{"compound": "NbNi3", "space_group": "Pmmn, orthorhombic", "system": "-2% uniaxial strain along [100]", "lab value": "unstrained NbNi3 (Pmmn): volume 12.44 Å³/atom (diffraction)", "method": "DFT-HSE06", "V/N [Å^3/atom]": 12}
{"compound": "AlIr4Pt8TaTi2", "space_group": "Fmm2, orthorhombic", "method": "MACE-MPA-0 (machine-learned potential)", "remark": "without LO-TO splitting", "top zone-centre optical mode [cm⁻¹]": 258}
{"compound": "Ag2AsS4Sc", "space_group": "P2/m, monoclinic", "method": "DFT-PBEsol", "energy at which optical absorption first reaches 10 per micrometre [eV]": 1.329, "R(589 nm) [%]": 50.59, "real refractive index (589 nm)": 4.632, "589 nm extinction coefficient": 2.404, "real refractive index (193 nm)": 1.383, "193 nm extinction coefficient": 1.849}
{"compound": "Au2CuIn", "space_group": "Fm-3m, cubic", "method": "DFT-HSE06", "remark": "doubtful: it includes the strain energy of another functional's geometry", "E_form [eV/atom]": -0.1}
{"compound": "K2LiS6Yb3", "space_group": "C2/m, monoclinic", "method": "DFT-HSE06", "remark": "doubtful: a missing or small moment may come from starting with too little spin, or none", "density of states within about 0.4 eV of the Fermi energy [states/eV per atom]": 0.588}
{"compound": "Ta4InC2As", "space_group": "P-6m2", "method": "DFT-PBEsol", "lowest q = 0 optical phonon frequency ν_opt (minus sign if imaginary) [cm⁻¹]": 71.44}
{"compound": "AgCdS2Tl", "space_group": "P2/c, monoclinic", "method": "PET-MAD-S 1.6 (machine-learned potential)", "V/N [Å^3/atom]": 26}
{"compound": "LaRb2Te4Y", "space_group": "P2/m, monoclinic", "method": "SevenNet-0 (machine-learned potential)", "remark": "without LO-TO splitting", "top zone-centre optical mode [cm⁻¹]": 132}
{"compound": "In5PdY3", "space_group": "P-62m, hexagonal", "method": "PET-MAD-S 1.6 (machine-learned potential)", "E_form [eV/atom]": -0.7}
{"compound": "Cr6InP", "space_group": "Pm-3, cubic", "method": "DFT-HSE06", "E_form [eV/atom]": 0.9}
{"compound": "Mg2MnSe3", "space_group": "Imm2, orthorhombic", "system": "spins parallel", "method": "MS-PBEl", "theoretical energy gap [eV]": 2.0}
{"compound": "Nb5Te2", "space_group": "I4/mmm, tetragonal", "method": "rVV10", "density ρ [g/cm³]": 7.808, "average distance from each atom to its closest neighbor [Å]": 2.912, "a-axis lattice constant [Å]": 3.480, "length of lattice vector c [Å]": 25.28, "⟨d⟩ from the Te site to its 5 NNs [Å]": 2.946}